formula & space group & method & remark & net moment [μB per atom] & experiment \\
\hline
skutterudite CeOs4P12 & - & MS2 & in its own antiferromagnetic order & 0.00 & - \\
Cr23C6 & Fm-3m, No. 225 & BLYP & - & 0.00 & - \\
Mn3Si & Fm-3m, No. 225 & revPBE+D3 & in its own antiferromagnetic order & 0.00 & - \\
C15 ZrMo2 & Fd-3m, No. 227 & r²SCAN+rVV10 & - & 0.00 & - \\
LuCoC2 & Amm2, No. 38 & DFT-r2SCAN & - & 0.00 & - \\
Cr5Si3 & I4/mcm & PBE+D3 & - & 0.00 & - \\
MnSiO3 clinopyroxene & - & vdW-DF-cx & in its own antiferromagnetic order & 0.00 & - \\
tongbaite (Cr3C2) & - & B3LYP & in its own antiferromagnetic order & 0.00 & - \\
C15 YFe2 & Fd-3m & vdW-DF-cx & - & 0.96 & saturation moment per atom 0.967 μB (cubic, magnetization) \\
hematite (Fe2O3) & - & B3LYP & in its own antiferromagnetic order & 0.00 & saturation moment per atom 0.002 μB (α (hematite), in a saturating field, along perpendicular to [111], weak ferromagnetic moment of canted antiferromagnet) \\
GdPt & Pnma, No. 62 & PBE0 & - & 3.58 & net moment 3.35 μB/atom (at 4.2 K, from the spontaneous magnetisation) \\
CdCl2-type MnCl2 & - & vdW-DF3-opt2 & in its own antiferromagnetic order & 0.00 & - \\